First-principles data

Formula	Space group	System	Functional	V/N [Å3/atom]	measured
HgPbSeTe	P6₃mc	-	PBE+D3(BJ)	35.1	-
zirconium titanate (ZrTiO₄)	P-4m2	-	LDA	10.1	-
ZrMoS₄	Cmmm	under 2 GPa	PET-OMAD-S (machine-learned potential)	19.8	-
TiAlSnLaO₆	F-43m	-	MACE-MPA-0+D3(BJ) (machine-learned potential)	11.5	-
scandium aluminate (ScAlO₃)	R3c	-	SevenNet-0 (machine-learned potential)	10.1	ScAlO3 (Pnma): volume = 9.30 Å³/atom (293 K, diffraction)
SnGe₂Se₂Te	P-3m1	-	GGA-PBE	26.2	-
rhombohedral antimony	R-3m	under 6 GPa	GGA-PBE	28.0	Sb (R-3m) at ambient pressure: volume = 30.14 Å³/atom (diffraction)
Cd₃HgS₂Te₂	P3m1	-	GGA-PBEsol	29.5	-
AlGaAsSb	R3m	-	LDA	25.3	-
Hg₃SSe₂	Imm2	-	LDA	27.0	-
rock-salt lead telluride	Fm-3m	-1.2% uniaxial strain parallel to [001]	r²SCAN	34.3	unstrained PbTe (Fm-3m): volume = 33.73 Å³/atom (diffraction)
FeNi3Si2O8	Pmc21	-	PBE+U	10.7	-
In₂PSb	P3m1	-	r2SCAN+D4	30.0	-
W2MoO9	Cmmm	-2.4% uniaxial strain along [010]	PET-OMAD-S (machine-learned potential)	14.7	-
SnCoNb half-Heusler	-	-	PET-OMat-S+D3(BJ) (machine-learned potential)	17.2	volume = 17.57 Å³/atom (diffraction)
Cu₃Co₃VNb	P-4m2	-	GGA-PBEsol	11.7	-
4H-silicon carbide	P6₃mc	under biaxial strain of +0.75% in the (0001) plane	r²SCAN	10.5	unstrained SiC (R3m): volume = 10.35 Å³/atom (diffraction)
YHf2Zr	Pmm2	-	GGA-PBE	24.6	-
MoTaN₂	P3m1	+1% uniaxial strain parallel to [0001]	PET-OMAD-S (machine-learned potential)	10.3	-
Heusler MnNi2Sn	Fm-3m	+1% uniaxial strain along [110]	MACE-MPA-0 (machine-learned potential)	14.0	unstrained MnNi2Sn (Fm-3m): volume = 13.85 Å³/atom (diffraction)
ilmenite sodium antimonate	R-3	-	GGA-PBE	14.0	volume = 12.92 Å³/atom (diffraction)
TiVSiGe	Pm	-0.8% biaxial strain in the (010) plane	LDA	13.7	-
SrRh2	Fd-3m	-	GGA-PBEsol	18.5	-
GeZrTiO6	P3m1	-	SevenNet-0 (machine-learned potential)	10.1	-